First-principles data

AlSiP3 [Pnma], (100) surface plane, 11.7 Å thick film / DFT (r2SCAN) (remark: doubtful: the cells may differ in a second way, such as a distortion that only some of them made, so their differences needn't come from the stated change) / calculated smallest direct gap 0.650 eV
Tl2HfSe3 [P2_1/m], ultrathin sheet, 2-layer-thick film / hybrid DFT (HSE06) / calculated smallest direct gap 1.240 eV / hole mass (harmonic mean over directions) 0.400 m_e
CsBH4, thin (001)-oriented layer, thickness ≈ 14 Å, indices referred to the ordered cell, Cl substituted for the outermost H / DFT (PBEsol) / calculated smallest direct gap 1.421 eV
Fr3As [P6_3/mmc], (0001) surface plane, 5.7 Å thick film / hybrid DFT (HSE06) / calculated smallest direct gap 0.558 eV
TlHfSe2Cl [P2_1/m] / HSE12 / calculated smallest direct gap 2.039 eV / hole mass (harmonic mean over directions) 1.242 m_e
Sr2CdPAs [Cmc21] / r2SCAN+D4 / calculated smallest direct gap 1.104 eV
Hg2ZnTe3 [Cc], (010) surface plane, 20.3 Å thick film / N12 / calculated smallest direct gap 0.401 eV
TlBr [Cmcm], ultrathin sheet, 2-layer-thick film / hybrid DFT (HSE06) / calculated smallest direct gap 3.271 eV; vs observed: bulk TlBr (Pm-3m): smallest direct gap = 3.05 eV (optical)